In the lab, unstrained ZnSiAs2 (I-42d) shows a = 5.606 Å and a density of 4.69 g/cm³ (298 K, pycnometry). At the DFT-HSE06 level, chalcopyrite zinc silicon arsenide (+2.4% uniaxial strain along [001]) shows a cell parameter a of 5.582 Å, a lattice parameter c of 11.18 Å, a calculated density of 4.637 g/cc, a ⟨d_NN⟩ of 2.395 Å, a shortest Zn nearest-neighbour distance of 2.468 Å and a d_max from Zn to its first coordination shell of 2.468 Å. According to r²SCAN+D3(BJ), C8H9NSe in P-1 (at 1.5 GPa) (remark: doubtful: two programs disagree under rVV10) has a cell parameter a of 6.085 Å. Measurements on Li3SeH (Pm-3m) find a = 3.974 Å (cubic antiperovskite, 300 K, powder XRD). According to DFT-HSE06, Li3SeH in Pm-3m has a cell parameter a of 3.918 Å, a calculated density of 2.783 g/cc, a ⟨d_NN⟩ of 2.121 Å, a shortest H nearest-neighbour distance of 1.959 Å and a d_max from H to its first coordination shell of 1.959 Å. According to DFT-r2SCAN, MgZnSSe in P2/m (at 6 GPa) has a cell parameter a of 6.314 Å, a lattice parameter b of 3.640 Å, a lattice parameter c of 6.320 Å, a calculated density of 4.870 g/cc, a ⟨d_NN⟩ of 2.553 Å and a shortest Se nearest-neighbour distance of 2.603 Å. According to DFT-r2SCAN, Sc2FeZn4Ge2 in I4/mmm (no spin) has a cell parameter a of 3.902 Å, a lattice parameter c of 19.65 Å, a calculated density of 6.133 g/cc and a ⟨d_NN⟩ of 2.573 Å. According to DFT-r2SCAN, Y4Ir7Pb6 in Im-3m has a cell parameter a of 8.873 Å, a calculated density of 14.00 g/cc, a ⟨d_NN⟩ of 2.858 Å, a shortest Ir nearest-neighbour distance of 2.769 Å and a d_max from Ir to its first coordination shell of 3.137 Å. According to HSE06+D3, PoBiBr in P3m1 (+3% uniaxial strain along [11-20]) has a cell parameter a of 4.354 Å, a lattice parameter c of 6.518 Å, a calculated density of 7.588 g/cc, a ⟨d_NN⟩ of 3.096 Å, a shortest Bi nearest-neighbour distance of 3.077 Å and a d_max from Bi to its first coordination shell of 3.140 Å. According to DFT-r2SCAN, TiMn2Ga5 in I4/mmm has a cell parameter a of 3.876 Å, a lattice parameter c of 15.53 Å, a calculated density of 7.207 g/cc and a ⟨d_NN⟩ of 2.620 Å. According to HSE06+D3, Ga7AlSe5S3 in P3m1 (+2.25% biaxial strain in the (0001) plane) has a cell parameter a of 3.775 Å, a lattice parameter c of 31.98 Å, a calculated density of 4.233 g/cc, a ⟨d_NN⟩ of 2.430 Å, a shortest Al nearest-neighbour distance of 2.447 Å and a d_max from Al to its first coordination shell of 2.502 Å. According to DFT-r2SCAN, YCuO3 in R-3c (+0.8% biaxial strain in the (0001) plane) has a cell parameter a of 5.460 Å, a lattice parameter c of 12.43 Å, a calculated density of 6.221 g/cc, a ⟨d_NN⟩ of 2.007 Å, a shortest O nearest-neighbour distance of 1.946 Å and a d_max from O to its first coordination shell of 1.946 Å. Experimentally, C2H7N3O2 (P-1) has a = 4.345, b = 6.295, c = 8.543 Å (single crystal, 293 K, single-crystal X-ray diffraction, on the paper's own axes). At the HSE06+D3 level, C2H7N3O2 in P-1 shows a cell parameter a of 4.266 Å, a lattice parameter b of 6.253 Å, a lattice parameter c of 8.490 Å, a calculated density of 1.606 g/cc, a ⟨d_NN⟩ of 1.125 Å and a shortest N nearest-neighbour distance of 1.029 Å. According to DFT-r2SCAN, WTi2Mo2C5 in R3m (-1.2% biaxial strain in the (0001) plane) has a cell parameter a of 3.028 Å, a lattice parameter c of 38.31 Å, a calculated density of 8.701 g/cc, a ⟨d_NN⟩ of 2.158 Å, a shortest W nearest-neighbour distance of 2.154 Å and a d_max from W to its first coordination shell of 2.171 Å. According to DFT-r2SCAN, MoPt4 in I4/m has a cell parameter a of 6.242 Å, a lattice parameter c of 3.909 Å, a calculated density of 19.10 g/cc, a ⟨d_NN⟩ of 2.746 Å, a shortest Mo nearest-neighbour distance of 2.760 Å and a d_max from Mo to its first coordination shell of 2.792 Å. At the DFT-r2SCAN level, RuIrNi3Al5 in P4mm (+2% biaxial strain in the (001) plane) shows a cell parameter a of 3.001 Å, a lattice parameter c of 14.02 Å, a calculated density of 7.951 g/cc, a ⟨d_NN⟩ of 2.522 Å, a shortest Ni nearest-neighbour distance of 2.494 Å and a d_max from Ni to its first coordination shell of 3.001 Å. At the DFT-r2SCAN level, BaMgAu in P-62m (+1.5% uniaxial strain along [11-20]) shows a cell parameter a of 8.245 Å, a lattice parameter c of 4.434 Å, a calculated density of 6.740 g/cc, a ⟨d_NN⟩ of 3.050 Å, a shortest Mg nearest-neighbour distance of 2.828 Å and a d_max from Mg to its first coordination shell of 3.658 Å. According to DFT-r2SCAN, MoCo3SiGe3 in P1 (at 7.5 GPa) has a cell parameter a of 4.611 Å, a lattice parameter b of 4.624 Å, a lattice parameter c of 4.635 Å, a calculated density of 8.718 g/cc, a ⟨d_NN⟩ of 2.338 Å and a shortest Mo nearest-neighbour distance of 2.419 Å.